DFT results

At the DFT (PBEsol) level, Sr5Ge2Bi (I4/mcm) shows a volume per atom of 33.2 A^3/atom.
At the r2SCAN+rVV10 level, Hf3Pd5 (P4/mmm) shows a volume per atom of 16.9 A^3/atom.
At the r2SCAN meta-GGA level, ThCr2B6 (Immm) shows a volume per atom of 9.4 A^3/atom. In the lab, it shows a volume of 9.67 Å³/atom (diffraction).
At the r2SCAN+rVV10 level, tetragonal LiRbS2Zn (I-4m2) shows a volume per atom of 21.2 A^3/atom.
At the DFT (PBEsol) level, rocksalt InTe shows a volume per atom of 29.2 A^3/atom. Experimentally, it has a volume of 29.22 Å³/atom (diffraction).
At the r2SCAN+rVV10 level, orthorhombic AgAlMg2S4 (Pmn21) shows a volume per atom of 21.8 A^3/atom.
According to HSE06 hybrid DFT, Pb3(BO3)2 (C2/m) has a volume per atom of 16.1 A^3/atom.
At the r2SCAN meta-GGA level, orthorhombic Fe10TbV2 (Immm) shows a volume per atom of 13.4 A^3/atom.
According to r2SCAN meta-GGA, Sc4CoZn3 (P4/mmm) has a volume per atom of 17.8 A^3/atom.
At the r2SCAN+rVV10 level, cubic SbTc2Ti (Fm-3m) shows a volume per atom of 15.5 A^3/atom.
According to r2SCAN meta-GGA, cubic Co2Mo3N (P4132) has a volume per atom of 12.2 A^3/atom. When Co2Mo3N (P4132) is measured, the volume is 12.34 Å³/atom (diffraction).
At the r2SCAN+U level, orthorhombic CuGdKO3 (Immm) shows a volume per atom of 14.7 A^3/atom.
At the r2SCAN meta-GGA level, orthorhombic B5Ir2PtW2 (Imm2) shows a volume per atom of 10.8 A^3/atom.
According to r2SCAN meta-GGA, cubic AlFe2Mo (Fm-3m) (spin-unpolarized) has a volume per atom of 12.2 A^3/atom.
At the HSE06+D3 level, LiSbS2 (R-3) shows a volume per atom of 19.8 A^3/atom.
According to r2SCAN meta-GGA, Ge2TeS (R-3m) has a volume per atom of 23.0 A^3/atom.
According to r2SCAN meta-GGA, MnCoGa (P4/mmm) has a volume per atom of 12.7 A^3/atom.
According to r2SCAN+D4, rhombohedral N3Y4 (R-3m) has a volume per atom of 17.2 A^3/atom.
At the r2SCAN+rVV10 level, tetragonal AgCu2Se4Ta (P-42m) shows a volume per atom of 24.2 A^3/atom.
According to r2SCAN meta-GGA, monoclinic AgHgS (C2/m) has a volume per atom of 24.2 A^3/atom.
At the r2SCAN meta-GGA level, rhombohedral ordered In0.5Al0.5O (R-3m) shows a volume per atom of 11.7 A^3/atom.
According to r2SCAN meta-GGA, cubic Ge3Te4 (Fd-3m) has a volume per atom of 30.7 A^3/atom.
At the r2SCAN meta-GGA level, Dy3CrO6 (R-3) shows a volume per atom of 13.4 A^3/atom.
At the r2SCAN meta-GGA level, orthorhombic C2FeY2 (Pnma) shows a volume per atom of 15.5 A^3/atom.
According to r2SCAN+D4, moncheite (PtTe2) has a volume per atom of 25.1 A^3/atom. As measured, it has a volume of 24.43 Å³/atom (diffraction).
At the r2SCAN meta-GGA level, ScAlCO (P63mc) shows a volume per atom of 11.6 A^3/atom. Measurements on ScAlCO (R-3m) find a volume of 11.55 Å³/atom (293 K, diffraction).
At the r2SCAN meta-GGA level, orthorhombic Ni2Tb2Zn (Immm) shows a volume per atom of 18.2 A^3/atom.
At the PBE0 level, tetragonal Ba3Hf2O7 (I4/mmm) shows a volume per atom of 15.8 A^3/atom.
At the optB86b-vdW level, 1T-PdSe2 (P-3m1) shows a volume per atom of 19.9 A^3/atom. As measured, PdSe2 (Pbca) has a volume of 21.20 Å³/atom (diffraction).
According to rev-vdW-DF2, cubic Cl2Sr has a volume per atom of 28.1 A^3/atom. As measured, Cl2Sr (Fm-3m) has a volume of 28.23 Å³/atom (diffraction).
At the r2SCAN meta-GGA level, SrNi2Ir3 (P6/mmm) shows a volume per atom of 16.2 A^3/atom.
At the HSE06 hybrid DFT level, monoclinic La2MgO6Sn (P21/c) shows a volume per atom of 12.9 A^3/atom.